DFT results

Crystal; Symmetry; Case; Functional; Remark; Result; experiment
Zn4NiS5; I-4; -; HSE06; -; formation energy -0.90 eV per atom; -
Ta7WSi16 (0001) surface; P3_121; -; PBEsol; -; surface energy 2.52 J/m²; -
calcium scandate; Fd-3m; -; r2SCAN; -; "density 3.46 g/cm³; energy above competing phases 25 meV/atom; cohesive energy 6.74 eV/atom"; CaSc2O4 (Pnma): density 3.89 g/cm³
Er6Cu2Al (100) surface; Immm; -; r2SCAN; -; surface energy 1.27 J/m²; -
Sr4Ta6O19; I23; -; r2SCAN+rVV10; -; formation energy -3.26 eV per atom; -
LiHg2InS4; I-4; -; r2SCAN; -; "density 5.57 g/cm³; energy above competing phases 18 meV/atom; cohesive energy 2.76 eV/atom"; -
InTi8Sn7F48; Cmmm; -; HSE06; -; computed band gap 1.97 eV; -
Al2Cr3O12; Pbcn; -; r2SCAN; -; net magnetic moment 0.00 μB per atom; -
Zn3Ga8O3N8HF; Pmn2_1; -; HSE06+D3; -; computed band gap 2.41 eV; -
Ca2RuO4; Pbam; -; r2SCAN; -; volume 12.3 Å³ per atom; Ca2RuO4 (Pbca): volume 12.69 Å³/atom (diffraction)
LaBiMnO6; P-31c; -; r2SCAN; -; net magnetic moment 0.00 μB per atom; -
BaAl2As2; P6_3/mmc; -; LDA; -; "shear modulus 37 GPa; Young's modulus 91 GPa"; -
NiThN2; I4/mcm; v_N (q = 0) defect, nitrogen chemical potential at its upper limit; r2SCAN; -; formation energy 0.97 eV; -
bismuth orthoborate; P2_1/c; -; r2SCAN; -; electronic permittivity by r2SCAN 4.20; -
Ni4Hg2Ga3; I4/mmm; -; r2SCAN; -; net magnetic moment 0.00 μB per atom; -
MgAuIn (331) surface; F-43m; -; PBEsol; -; surface energy 0.88 J/m²; -
ScTiFe4Ge2 (112) surface; P4/mmm; -; r2SCAN; perhaps lowered by a distortion; surface energy 1.14 J/m²; -
cubic mercuric telluride; F-43m; -; r2SCAN+rVV10; -; formation energy -0.16 eV per atom; formation enthalpy -7.6 kcal/mol, or -0.165 eV/atom (298 K)
Ba3O2(O2); I4/mmm; -; r2SCAN; -; computed band gap 1.74 eV; -
Li7Ag32InF40; P-4; -; r2SCAN; -; volume 12.9 Å³ per atom; -
CaMgAl2Si2N6; Pc; -; r2SCAN; -; formation energy -1.34 eV per atom; -
HgC12F23; P-1; -; HSE06; -; computed band gap 4.36 eV; -
KNaY2Zr2O8; P-42_1m; -; HSE06; -; computed band gap 5.07 eV; -
Zr10C9 (42-3) surface; C2/c; -; r2SCAN; -; surface energy 1.76 J/m²; -
MgPd5Te (001) surface; P4/mmm; -; PBEsol; -; work function 4.88 eV; -
Ag16AuB15O32; P1; -; r2SCANh; -; computed band gap 1.77 eV; -
GaV2O4; I4_1/amd; -; r2SCAN; -; "density 5.36 g/cm³; energy above competing phases -24 meV/atom; cohesive energy 5.79 eV/atom; states at Fermi level 0.17 per eV per atom"; -
Cu2Mo4O13; P-1; -; r2SCAN; -; formation energy -1.80 eV per atom; -
Se5S; C2; -; HSE06; -; "computed least direct gap 1.93 eV; computed band gap with spin-orbit coupling 1.73 eV"; -
Si3N4; C2/m; -; r2SCAN, with faces that a learned potential relaxed and DFT didn't; -; formation energy of a 5 nm particle, from slabs that a learned potential relaxed and DFT didn't -0.980 eV per atom; -
ZrNbNi6; Cmmm; -; PBEsol; -; formation energy -0.37 eV per atom; -
BaIr4As12; Im-3; -; r2SCAN+rVV10; -; net magnetic moment 0.00 μB per atom; -